First-principles data

Task: estimate the r²SCAN result for NbMoRuCo3 [R3m, #160].
Answer: computed electronic band gap 0.00 eV

Q: What does HLE17 give for In2AlAs3 [Cmcm]?
A: The computed electronic band gap is 0.00 eV.

Task: estimate the GGA-PBEsol result for NiAgAl2 [Imm2, #44].
Answer: computed electronic band gap 0.00 eV

Task: estimate the GGA-PBEsol result for SbSeO [I4/mmm].
Answer: computed electronic band gap 0.00 eV

Task: estimate the evGW@r²SCAN result for Sc6TeO12 [R-3, #148].
Answer: computed electronic band gap 6.80 eV

Task: estimate the r²SCAN+D3(BJ) result for HfS3 (hafnium trisulphide) [P2_1/m, #11] (+1.5% axial strain in the [100] direction).
Answer: computed electronic band gap 1.45 eV
Experiment gives unstrained HfS3 (ZrSe3 type, P21/m) an optical gap of 2.8 eV (optical absorption).

Task: estimate the MN15 result for MgMn5Te6 [P3m1, #156].
Answer: computed electronic band gap 3.06 eV

Task: estimate the HSE result for infinite-layer CaCuO2.
Answer: computed electronic band gap 0.00 eV
Experiment gives it a band gap of 1.5 eV.

Q: What does DD-RSH-CAM give for Na2SiMoN4 [I-4, #82]?
A: The computed electronic band gap is 4.23 eV.

Q: What does r²SCAN give for Al3VC2P2 [P-3m1, #164] (lattice parameters set to Ti3VC2P2 values)?
A: The computed electronic band gap is 0.00 eV.

Task: estimate the HSE result for Ti3Ni3PtBi4 [Cm, #8].
Answer: computed electronic band gap 0.46 eV

Task: estimate the r²SCAN+D4 result for hexagonal mercury monoxide (+1% axial strain in the [11-20] direction).
Answer: computed electronic band gap 1.75 eV
Measurements on unstrained HgO (Pnma) find a band gap of 2.19 eV (powder, photoconductivity).

Task: estimate the HSE06+D3(BJ) result for acetic acid (C2H4O2) [Pna2_1, #33].
Answer: computed electronic band gap 7.20 eV

Task: estimate the rSCAN result for Na2PbSnO4 [P-6m2, #187].
Answer: computed electronic band gap 0.00 eV

Task: estimate the GLLB-SC result for CaH2F4 [Fddd, #70].
Answer: computed electronic band gap 13.69 eV

Q: What does r²SCAN give for Sn5SiGe6 [P3m1, #156] ((0001) plane strained biaxially by -1%)?
A: The computed electronic band gap is 0.00 eV.